Calculated properties

Within PBE+D3(BJ), TaMoSSe3 (P3m1) is found to have a volume per atom of 19.9 A^3/atom.

Within DFT (LDA), CdTe₄Zn₃ (P3m1) (+2.4% biaxial strain in the (0001) plane) is found to have a directionally averaged hole effective mass (harmonic mean) of 0.184 m0.

Pt₂SSe₃ (Cm) (+1.6% biaxial strain in the (100) plane) was studied in PBE+D3(BJ), where its a-axis lattice constant equals 11.41 angstrom, its unit-cell edge length b equals 3.783 angstrom, its unit-cell parameter c equals 6.551 angstrom, its density equals 9.438 g/cm^3, its ⟨d_NN⟩ equals 2.483 angstrom and its shortest bond length from S to its first coordination sphere equals 2.433 angstrom.

Within DFT-PBE, ScSe (Fm3̄m) (on the lattice of ScS) (remark: without LO-TO splitting) is found to have a highest-frequency Γ mode without LO–TO splitting of 302 cm-1.

Within DFT-PBEsol, AsCu₂Mn₂Sb (P4mm) (-1.2% uniaxial strain along [001]) (remark: not the ground state) is found to have a volume per atom of 15.2 A^3/atom.

Within DFT-PBEsol, MnNi₂Pd₂Pt₃ (Cmmm) is found to have a density of 14.86 g/cm^3, a ⟨d_NN⟩ of 2.659 angstrom, an a-axis lattice constant of 7.613 angstrom, a unit-cell edge length b of 7.617 angstrom, a unit-cell parameter c of 3.741 angstrom and an average of the 12 shortest interatomic distances from the Pd site of 2.677 angstrom.

Within DFT-PBEsol, nantokite (ClCu) (-1% uniaxial strain along [001]) is found to have a volume per atom of 18.5 A^3/atom. Measurements on unstrained ClCu (F-43m) find a volume of 19.90 Å³/atom (diffraction).

MoGeSi (I4mm) (+2.4% biaxial strain in the (001) plane) was studied in DFT (LDA), where its E_strain equals 21.46 meV per atom and its mean in-plane stress σ_∥ (positive = tensile) equals 10.14 GPa.

GePd₂Si (P4mm) was studied in PET-OMat-S (machine-learned potential), where its lowest q = 0 optical phonon frequency ν_opt (minus sign if imaginary) equals 100.3 cm-1.

Within DFT-PBEsol, hcp Pt (P6₃/mmc) is found to have a volume per atom of 15.1 A^3/atom. In experiments on Pt (Fm-3m), the volume is 15.08 Å³/atom (diffraction).

As₂BGa (R3m) was studied in revPBE, where its theoretical minimum vertical band gap equals 0.224 eV.

O₄SiSn (P4̄2₁m) was studied in DFT (LDA) (remark: doubtful: it includes the strain energy of another functional's geometry), where its formation energy per atom equals -2.41 eV atom⁻¹.

Within CHGNet 0.3.0 (machine-learned potential), L12 Ni₃Pt (remark: without LO-TO splitting) is found to have a highest-frequency Γ mode without LO–TO splitting of 202 cm-1.

C₄NbTa₃ (Cmmm) was studied in DFT-PBEsol, where its DOS within ~0.2 eV of E_F equals 0.340 states/eV per atom.

Within DFT (r2SCAN), AgCr₂K₃O₈ (P3̄m1) (remark: doubtful) is found to have a directionally averaged hole effective mass (harmonic mean) of 5.896 m0.

PdSe2 (Pa-3) (+1.6% biaxial strain in the (111) plane) was studied in rVV10, where its DOS within ~0.4 eV of E_F equals 0.590 states/eV per atom, its E_strain equals 3.225 meV per atom and its mean in-plane stress σ_∥ (positive = tensile) equals 1.548 GPa.

Within DFT-PBEsol, Ba2YbRuO6 (Fm-3m) (remark: doubtful: the smearing may have much effect on the result; 4f moments left out) is found to have a magnetic moment of 0.29 μB per atom.

Within HSE06@PBE, BaHfO₉Si₃ (P6̄c2) (-0.8% biaxial strain in the (0001) plane) is found to have a theoretical energy gap of 6.65 eV.

Within PET-OMAD-S (machine-learned potential), O₈RuTiW₂ (Pm) (remark: without LO-TO splitting) is found to have a highest-frequency Γ mode without LO–TO splitting of 758 cm-1.

Within B3PW91, 2H-SSeW is found to have a theoretical energy gap of 1.74 eV. When SSeW (P3m1) is measured, the optical gap is 1.89 eV (film, 1 layer, 4 K, reflectance contrast and photoluminescence).

An ultrathin sheet of Br₂ClNi₂P (+3% uniaxial strain in its plane, at right angles to a shortest lattice vector) was studied in DFT-PBEsol (remark: doubtful), where its vacuum work function equals 5.58 eV.

FePtPd2 (Fm-3m) (at 2 GPa) was studied in DFT (r2SCAN), where its magnetic moment equals 1.04 μB per atom.

Within revPBE, CoMnNi₂ (Pmmm) is found to have a magnetic moment of 0.00 μB per atom.

Within DFT-PBEsol, γ-FeH₂Ti (Cmmm) (remark: doubtful) is found to have a DOS within ~0.2 eV of E_F of 0.699 states/eV per atom.